Task: estimate the HSE06 result for Rb4BiAsSb4 (space group Fmm2).
Answer: V/N 43.8 Å^3/atom

Q: What does HSE06+D3(BJ) give for HfSn2S5Se (space group P3m1)?
A: The V/N is 22.1 Å^3/atom.

Q: What does MACE-MPA-0 (machine-learned potential) give for Nb6IrNi (space group Pm-3)?
A: The V/N is 16.9 Å^3/atom.

Q: What does HSE06 give for CaMg3Ge8 (space group R-3m)?
A: The V/N is 21.7 Å^3/atom.

Q: What does r²SCAN give for BaBiS3 (space group Imma)?
A: The V/N is 28.2 Å^3/atom.

Q: What does TPSS give for Mg2ZnNi (space group P4/mmm)?
A: The V/N is 15.4 Å^3/atom.

Task: estimate the rVV10 result for SnGeSb2S5 (space group R3m).
Answer: V/N 25.1 Å^3/atom

Task: estimate the HSE06 result for Si2C3 (space group C2/m).
Answer: V/N 9.8 Å^3/atom

Q: What does r2SCAN+SOC give for InGa2P3 (space group P63mc)?
A: The V/N is 22.0 Å^3/atom.

Task: estimate the vdW-DF-C09 result for In7Sb2 (space group P-31m).
Answer: V/N 27.0 Å^3/atom

As measured, unstrained VNi3 (I4/mmm) has a volume of 11.31 Å³/atom (diffraction).
Task: estimate the r2SCAN-L result for D022 VNi3 (space group I4/mmm) (+0.8% uniaxial strain along [001]).
Answer: V/N 11.1 Å^3/atom

Q: What does SevenNet-0 (machine-learned potential) give for Ba3Sr3O2S4 (space group Cm)?
A: The V/N is 27.0 Å^3/atom.

Q: What does PET-MAD-S 1.6 (machine-learned potential) give for wurtzite GeC (space group P63mc)?
A: The V/N is 11.9 Å^3/atom.

As measured, NaC (I41/acd) has a volume of 18.01 Å³/atom (diffraction).
Task: estimate the LDA result for NaC (space group P-62m).
Answer: V/N 15.1 Å^3/atom

In the lab, unstrained NiSi2 (Fm-3m) shows a volume of 13.17 Å³/atom (diffraction).
Q: What does LDA give for CaF2-type NiSi2 (+2.4% biaxial strain in the (111) plane)?
A: The V/N is 13.0 Å^3/atom.

Task: estimate the r²SCAN result for ZrNi2Hg3 (space group P6/mmm).
Answer: V/N 18.3 Å^3/atom

Q: What does rMS-RPBEl give for Ag2SiSe3 (space group Cmc21)?
A: The V/N is 25.2 Å^3/atom.

Q: What does PBEsol give for Ti3Ge (space group Pm-3n)?
A: The V/N is 15.5 Å^3/atom.

Q: What does PET-OMAD-S (machine-learned potential) give for MgRh2Al (space group P4/mmm)?
A: The V/N is 13.7 Å^3/atom.

Q: What does HSE06 give for SnS2 (space group Fd-3m) (-1.2% uniaxial strain along [001])?
A: The V/N is 23.5 Å^3/atom.

Task: estimate the r²SCAN result for ordered CdS0.6Te0.4 (space group I-4m2) (-2.25% uniaxial strain along [001]).
Answer: V/N 28.9 Å^3/atom

Task: estimate the PET-OMAD-S (machine-learned potential) result for Ca4Mg (space group I4/m).
Answer: V/N 36.4 Å^3/atom

Task: estimate the PBEsol result for B5N2P2As (space group Imm2).
Answer: V/N 9.4 Å^3/atom

In the lab, unstrained V2O5 (Pmmn) shows a volume of 12.65 Å³/atom (diffraction).
Q: What does PBEsol give for alpha-V2O5 (space group Pmmn) (-1.5% biaxial strain in the (100) plane)?
A: The V/N is 12.4 Å^3/atom.

Q: What does r2SCAN+SOC give for Co2Sn3Pb (space group Fmm2) (at 2 GPa)?
A: The V/N is 18.3 Å^3/atom.

Task: estimate the TM result for TiNbAl4 (space group F-43m).
Answer: V/N 15.6 Å^3/atom

Q: What does PBEsol give for BaAg2SiSe4 (space group I-42m) (+1% biaxial strain in the (001) plane)?
A: The V/N is 25.4 Å^3/atom.

Task: estimate the HSE06 result for MgTiCuZn (space group F-43m) (+2% biaxial strain in the (110) plane).
Answer: V/N 15.8 Å^3/atom

Q: What does MACE-MPA-0 (machine-learned potential) give for Be2Mg2Se3Te (space group R3m) (-1% uniaxial strain along [1-100])?
A: The V/N is 23.4 Å^3/atom.

Task: estimate the PBEsol result for BeZnGe2As4 (space group I-42m).
Answer: V/N 20.9 Å^3/atom

Task: estimate the PBEsol result for Cd2Sn3O8 (space group C2/m) (at 1.5 GPa).
Answer: V/N 13.4 Å^3/atom

In the lab, TiC (Fm-3m) shows a volume of 10.13 Å³/atom (diffraction).
Task: estimate the PET-OMat-S (machine-learned potential) result for TiC (space group P6/mmm).
Answer: V/N 10.6 Å^3/atom